We ran HSE06 on BeHg$_{2}$Zn$_{2}$Se$_{5}$ (I$\bar{4}$m2, no. 119) and found that its cell volume per atom is 24.1 Å3/atom. When Ir4In4AlB (C2/m) is calculated with HSE06, the cell volume per atom is 16.7 Å3/atom. We ran PBEsol on CaPb$_{2}$WO$_{6}$ (C2/m, no. 12) and found that its shear sound speed (polycrystalline) is 2.031 km s⁻¹ and its θ$_{D}$ from the mean sound velocity is 282.4 K. When ZrTiS4 (P-3m1) (-2.25% biaxial strain in the (0001) plane) is calculated with rev-vdW-DF2, the E(ε) − E(0) is 11.25 meV/atom and the average of the two in-plane principal stresses (tension taken as positive) is -3.981 GPa. We ran r2SCAN on TiZrMo$_{4}$ (F$\bar{4}$3m, no. 216) and found that its volumetric mass density is 8.262 g cm⁻³, its average nearest-neighbor distance ⟨d$_{NN}$⟩ is 2.799 angstrom, its cell length a is 7.491 angstrom and its ⟨d⟩ from the Ti site to its 16 NNs is 3.140 angstrom. We ran PBEsol+DMFT on TiIrRhPt (Pmmm) (-3% uniaxial strain along [100]) and found that its largest screened d-shell local moment in the paramagnetic phase is 0.049 μB, its largest equal-time local magnetic moment of any d shell is 1.562 μB and its quasiparticle mass renormalisation is 1.062. We ran optB88-vdW on Hf$_{8}$Ir$_{2}$AgAu (I4/mmm, no. 139) (remark: doubtful: it includes the strain energy of another functional's geometry) and found that its excess enthalpy over a mechanical mixture of P4/mmm Hf$_{4}$IrAu and P4/mmm Hf$_{4}$IrAg is -0.763 meV/atom. We ran r²SCAN+SOC on NiPtPd$_{8}$Bi$_{2}$ (C2/m, no. 12) (at 6 GPa) and found that its cell volume per atom is 15.5 Å3/atom. When CuAu-ordered GaAlAs$_{2}$ (-0.75% biaxial strain in the (100) plane) is calculated with PBEsol (remark: without LO-TO splitting), the highest Γ-point phonon frequency is 371 cm^-1. We ran PET-OMat-S (machine-learned potential) on Hf$_{3}$Sc$_{3}$Ru$_{4}$Ga$_{2}$ (I4/mmm, no. 139) and found that its shear sound speed (polycrystalline) is 2.732 km s⁻¹ and its θ$_{D}$ from the mean sound velocity is 348.7 K. We ran r²SCAN+D3(BJ) on WHf$_{2}$S$_{5}$Te (P3m1, no. 156) and found that its volumetric mass density is 7.141 g cm⁻³, its average nearest-neighbor distance ⟨d$_{NN}$⟩ is 2.538 angstrom, its cell length a is 3.422 angstrom, its c-axis lattice parameter is 19.01 angstrom and its mean first-shell distance at the Hf site is 2.512 angstrom. When MgWO4 (I41/a) is calculated with r2SCAN, the softest optical mode frequency at q = 0 (negative if unstable) is 84.49 cm^-1, the ⟨ε$_{∞}$⟩ is 3.994 and the direction-averaged n(0) is 1.998. Experimentally, MgWO4 (P2/c) has a refractive index of 2.016 (at 1064 nm, middle principal value, prisms). When HfTaAg (P4/nmm) is calculated with HSE06, the cell volume per atom is 19.0 Å3/atom. We ran r2SCAN on AuCd-type MoIr (-2% uniaxial strain along [001]) and found that its softest optical mode frequency at q = 0 (negative if unstable) is 83.95 cm^-1. When LiCuGa2Se4 (I-42m) (+1% uniaxial strain along [100], other dimensions held) is calculated with DSH, the calculated lowest direct band-gap energy E$_{dir}$ is 2.092 eV. We ran vdW-DF3-opt1 on BaScLiSSe2 (Cmcm) and found that its cell volume per atom is 22.8 Å3/atom.